Computed values

MgZnS2 (space group I41/amd) / MS2 (remark: doubtful: it includes the strain energy of another functional's geometry) / ΔHf -1.03 eV atom⁻¹
YSc₃Cu₄Si₄ (space group C2/m, #12) / PET-OMat-S (machine-learned potential) (remark: doubtful: the cell and its end members may not have kept one structure) / energy of mixing ΔE_mix (reference states: YCuSi and ScCuSi, both in space group P63/mmc) 8.073 meV/atom
Nb₃C₂ (space group P4/mbm, #127) / mBEEF / ΔHf -0.21 eV atom⁻¹
GaO (space group Imm2) / LAK / calculated minimum vertical band gap 2.098 eV
PtCu2Al (space group P2/m) / GGA-PBEsol / wavenumber of the lowest-lying optical phonon at the Brillouin zone centre (negative if imaginary) 71.74 1/cm / electron-phonon mass enhancement parameter λ 0.297 / electron mean free path (EMFP) at 300 K 14.35 nm
Sc₂Zr₂CoNiZn₂ (space group I4mm, #107) / r²SCAN+SOC (remark: doubtful: the average over energy may be far from the value at the Fermi level itself, and can even change the other way) / mean density of states in a window of roughly ±0.2 eV centred on EF 0.746 states/eV per atom
BaSrHf2O6 (space group R3), at 2.5 GPa / r²SCAN / cell volume per atom 15.1 Å3/atom
SrCaAlGa (space group F-43m) / r²SCAN / mean density of states in a window of roughly ±0.2 eV centred on EF 0.524 states/eV per atom / average electron speed at the Fermi level 5.710 10⁵ m/s / ħω_p (directional average) 5.171 eV / mean ρ0 × λ over crystal directions 14.42 10⁻¹⁶ Ω m²
AgPt₃ (space group Pmmm, #47) / vdW-DF-C09 / cell volume per atom 15.5 Å3/atom; vs experiment: AgPt3 (Pm-3m): volume 14.83 Å³/atom (diffraction)
LiLuC₂O₆ (space group R-3, #148) / WC / hole effective mass mh* harmonically averaged over directions 2.109 m_e
C54 TiGe₂ (space group Fddd, #70), +1% biaxial strain in the (100) plane / r²SCAN / wavenumber of the lowest-lying optical phonon at the Brillouin zone centre (negative if imaginary) 96.74 1/cm
CuCdAlTe3 (space group Cm) / r²SCAN / wavenumber of the lowest-lying optical phonon at the Brillouin zone centre (negative if imaginary) 42.04 1/cm